orthorhombic TiOCl (space group #59), -0.75% uniaxial strain along [010]
functional: r²SCAN+D3(BJ)
lattice constant a: 3.245 Å
lattice constant b: 3.958 Å
lattice constant c: 7.455 Å
density: 3.445 g/cm³
mean distance to the nearest neighbour: 2.123 Å
shortest distance from Ti to its first shell of neighbours: 1.982 Å
observed: TiOCl (orthorhombic layered, Pmmn): a = 3.789 Å (293 K, powder x-ray diffraction, on the paper's own axes); unstrained TiOCl (orthorhombic, Pmmn): density 3.14 g/cm³

triclinic C10H6Cl2N2O4 (space group #2), +2% biaxial strain in the (001) plane
functional: r²SCAN+D3(BJ)
lattice constant a: 4.817 Å
lattice constant b: 5.964 Å
lattice constant c: 10.31 Å
density: 1.695 g/cm³
mean distance to the nearest neighbour: 1.213 Å
shortest distance from Cl to its first shell of neighbours: 1.724 Å
observed: C10H6Cl2N2O4 (P-1): a = 4.782, b = 5.826, c = 10.702 Å (single crystal, 150 K, single-crystal X-ray diffraction, on the paper's own axes)

monoclinic Mg2Hf2Pt4SbAs3 (space group #5), -0.8% biaxial strain in the (001) plane
functional: r²SCAN
lattice constant a: 8.621 Å
lattice constant b: 12.29 Å
lattice constant c: 6.126 Å
density: 10.90 g/cm³
mean distance to the nearest neighbour: 2.643 Å
shortest distance from Mg to its first shell of neighbours: 2.644 Å

NaHSe (space group P21/m)
functional: GGA-PBEsol
remark: doubtful
lattice constant a: 3.949 Å
lattice constant b: 4.753 Å
β of the conventional cell: 99.43 °

stannite-type Cu2CdSnS4, +1% uniaxial strain along [110]
functional: HSE06
lattice constant a: 5.647 Å
lattice constant c: 10.84 Å
density: 4.675 g/cm³
mean distance to the nearest neighbour: 2.380 Å
shortest distance from Sn to its first shell of neighbours: 2.416 Å
longest distance from Sn to its first shell of neighbours: 2.419 Å
observed: unstrained Cu2CdSnS4 (I-42m): a = 5.59 Å; unstrained Cu2CdSnS4 (tetragonal, I-42m): density 4.77 g/cm³ (X-ray density)

SrPbCu4O6 (space group C2/m), -3% uniaxial strain along [100]
functional: r²SCAN
lattice constant a: 7.606 Å
lattice constant b: 7.175 Å
lattice constant c: 6.174 Å
density: 6.685 g/cm³
mean distance to the nearest neighbour: 2.026 Å
shortest distance from Sr to its first shell of neighbours: 2.614 Å

monoclinic Au3AgSn3 (space group #8), +1% biaxial strain in the (100) plane
functional: r²SCAN
lattice constant a: 13.13 Å
lattice constant b: 4.409 Å
lattice constant c: 5.652 Å
density: 11.20 g/cm³
mean distance to the nearest neighbour: 2.788 Å
shortest distance from Sn to its first shell of neighbours: 2.724 Å

rhombohedral Ta2W4Mo (space group #166), +2.4% uniaxial strain along [0001]
functional: r²SCAN
lattice constant a: 4.477 Å
lattice constant c: 20.03 Å
density: 17.09 g/cm³
mean distance to the nearest neighbour: 2.735 Å
shortest distance from Mo to its first shell of neighbours: 2.750 Å
longest distance from Mo to its first shell of neighbours: 2.829 Å

tetragonal Cr6Fe8Ni8As7 (space group #121)
functional: GGA-PBE
lattice constant a: 7.989 Å
lattice constant c: 11.47 Å

tetragonal AgCu (space group #123)
functional: r²SCAN
lattice constant a: 2.809 Å
lattice constant c: 3.656 Å
density: 9.864 g/cm³
mean distance to the nearest neighbour: 2.700 Å
shortest distance from Cu to its first shell of neighbours: 2.700 Å
longest distance from Cu to its first shell of neighbours: 2.809 Å
observed: AgCu (amorphous): density 9.75 g/cm³ (metallic glass)

hexagonal HfCr6P4 (space group #187)
functional: r²SCAN
lattice constant a: 7.025 Å
lattice constant c: 3.160 Å
density: 7.555 g/cm³
mean distance to the nearest neighbour: 2.345 Å

monoclinic In2Ga3P4As (space group #8), -1% uniaxial strain along [100]
functional: HSE06
lattice constant a: 13.16 Å
lattice constant b: 4.003 Å
lattice constant c: 9.838 Å
density: 4.669 g/cm³
mean distance to the nearest neighbour: 2.407 Å
shortest distance from Ga to its first shell of neighbours: 2.358 Å